First-principles data

orthorhombic FeLaMg2Ba in Imma, Imma order
functional: LAK
N(E) within ~0.4 eV of EF: 0.677 states/eV per atom

rhombohedral VNiCo4S8 in R3m
functional: MACE-MPA-0 (machine-learned potential)
remark: without LO-TO splitting
top zone-centre optical mode: 430 cm⁻¹

orthorhombic ordered Cd0.25Mg0.75O in Pmm2
functional: PBEsol
average volume per atom: 12.9 Å3/atom

rock-salt KBr in Fm-3m, +1.5% uniaxial strain along [111]
functional: G0W0+BSE
binding energy of the lowest zero-momentum exciton: 0.813 eV
lowest optically allowed excitonic transition energy: 6.523 eV
n(589 nm) with excitonic effects: 1.666
measured: unstrained KBr (Fm-3m): exciton binding energy = 0.7 eV (tightly bound (Frenkel) exciton), refractive index = 1.53 (infrared)

monoclinic Al6NiTi in C2/m, at 2.5 GPa
functional: MACE-MPA-0 (machine-learned potential)
remark: doubtful: it relaxed to a cell whose proportions differ from the given one's by over 8%
average volume per atom: 14.6 Å3/atom

monoclinic ordered Sn0.25Si0.75O2 in C2
functional: PBEsol
minimum first-shell coordination distance d_min of O: 1.618 Å
longest O–X distance (X = first-shell neighbor): 1.635 Å

trigonal Rh3Fe2Ge in P-3m1, on the lattice of Fe2Co3Ge
functional: MS1
computed Eg: 0.00 eV

orthorhombic Ti in Cccm
functional: HSE06
average volume per atom: 17.2 Å3/atom
measured: Ti (P63/mmc): volume = 17.66 Å³/atom (diffraction)